{"compound": "AuCo4GaS8", "space_group": "F-43m, No. 216", "system": "external pressure of 2 GPa", "method": "DFT-PBE", "computed electronic band gap [eV]": 0.5}
{"compound": "calcite-type CCdO3", "system": "biaxial ε∥ = -1.2%, (10-10) plane", "method": "DFT-PBE", "static dielectric constant": 10}
{"compound": "HfMoNi", "space_group": "Imma, No. 74", "system": "biaxial ε∥ = -1%, (001) plane", "method": "DFT-PBEsol", "volume [Å³/atom]": 15}
{"compound": "Cr2Hf", "space_group": "P63/mmc, No. 194", "method": "SCAN", "average DOS within approximately ±0.4 eV of the Fermi level [states/eV per atom]": 0.822}
{"compound": "CdK4P2", "space_group": "R-3m, No. 166", "method": "DFT-r2SCAN", "directionally averaged hole effective mass (harmonic mean) [mₑ]": 2.366}
{"compound": "ordered Mo0.5W0.5N", "space_group": "P-6m2, No. 187", "method": "DFT-PBE", "average DOS within approximately ±0.2 eV of the Fermi level [states/eV per atom]": 0.527}
{"compound": "Co2H6SnZr", "space_group": "Amm2, No. 38", "system": "biaxial ε∥ = +1.6%, (001) plane", "method": "DFT-r2SCAN", "average DOS within approximately ±0.2 eV of the Fermi level [states/eV per atom]": 0.164, "spin polarization near the Fermi level [%]": 34.11, "max. atomic spin moment ms [μB]": 1.393}
{"compound": "FeGaHg2", "space_group": "P42/mnm, No. 136", "method": "DFT-PBE", "max. atomic spin moment ms [μB]": 1.880}
{"compound": "Mo2O11Ta2", "space_group": "R-3m, No. 166", "method": "HSE06@PBE", "computed lowest direct bandgap [eV]": 4.365}
{"compound": "Hf2KLaO6", "space_group": "Amm2, No. 38", "system": "initial space group Amm2", "method": "DFT-r2SCAN", "computed electronic band gap [eV]": 4.1}
{"compound": "Al3As3Ga2P2", "space_group": "Cm, No. 8", "method": "HSE06@PBE", "computed lowest direct bandgap [eV]": 2.175}
{"compound": "Cu6FeGeS8", "space_group": "F-43m, No. 216", "system": "biaxial ε∥ = -2.4%, (001) plane", "method": "DFT-PBEsol", "magnetic moment per atom [μB per atom]": 0.2}
{"compound": "Cs2CuO2", "space_group": "I4/mmm, No. 139", "method": "DFT-PBEsol", "average DOS within approximately ±0.2 eV of the Fermi level [states/eV per atom]": 0.704, "spin polarization near the Fermi level [%]": -98.75, "max. atomic spin moment ms [μB]": 0.342}
{"compound": "B2NP", "space_group": "P-4m2", "method": "PBE+D3(BJ)", "vt (polycrystal) [km s⁻¹]": 8.294, "Debye temperature from elastic constants [K]": 1321}
{"compound": "Ge2Si4C", "space_group": "Cm", "system": "-3% biaxial strain in the (010) plane", "method": "GFN1-xTB (tight binding)", "average DOS within approximately ±0.4 eV of the Fermi level [states/eV per atom]": 0.109}
{"compound": "BeCl2", "space_group": "Ibam, No. 72", "system": "same cell size and shape as BeBr2", "method": "r2SCAN+D3(BJ)", "lowest optical phonon frequency at Γ (imaginary shown as negative) [1/cm]": 43.37}
{"compound": "C4Ge2Si5Sn", "space_group": "Pmm2, No. 25", "method": "PET-OMat-S (machine-learned potential)", "remark": "without LO-TO splitting", "maximum zone-center phonon frequency (no LO-TO splitting) [1/cm]": 701}
{"compound": "Al2CuPt", "space_group": "P4/mmm, No. 123", "method": "DFT-r2SCAN", "volume [Å³/atom]": 14}
{"compound": "wurtzite AsGa", "space_group": "P63mc, No. 186", "method": "DFT-PBEsol", "volume [Å³/atom]": 23, "expt.": "AsGa (F-43m): volume 22.59 Å³/atom (diffraction)"}
{"compound": "Heusler MnNi2Si", "method": "DFT-PBEsol", "volume [Å³/atom]": 11}
{"compound": "VW3", "space_group": "Cmmm, No. 65", "system": "biaxial ε∥ = -0.5%, (001) plane", "method": "PBE+SOC", "average DOS within approximately ±0.2 eV of the Fermi level [states/eV per atom]": 0.457}
{"compound": "Hf2S6Zr", "space_group": "R-3, No. 148", "system": "(0001) plane strained biaxially by +2%, remaining dimensions unchanged", "method": "PBE+D3(BJ)", "strain energy per atom [meV per atom]": 8.492, "average in-plane normal stress (+ tensile, − compressive) [GPa]": 3.142}
{"compound": "LaScO3", "space_group": "P63/mmc", "system": "+1% uniaxial strain along [0001]", "method": "DFT-PBEsol", "mean lateral strain ε_lat [%]": -0.314}
{"compound": "Hf2N4TiZr", "space_group": "Cm, No. 8", "method": "DFT-PBEsol", "lattice parameter a [Å]": 10.41, "b [Å]": 3.145, "cell length c [Å]": 5.462, "ρ [g/cm^3]": 10.42, "mean distance to the closest neighbouring atom [Å]": 2.197, "β angle of the conventional unit cell [deg]": 100.0}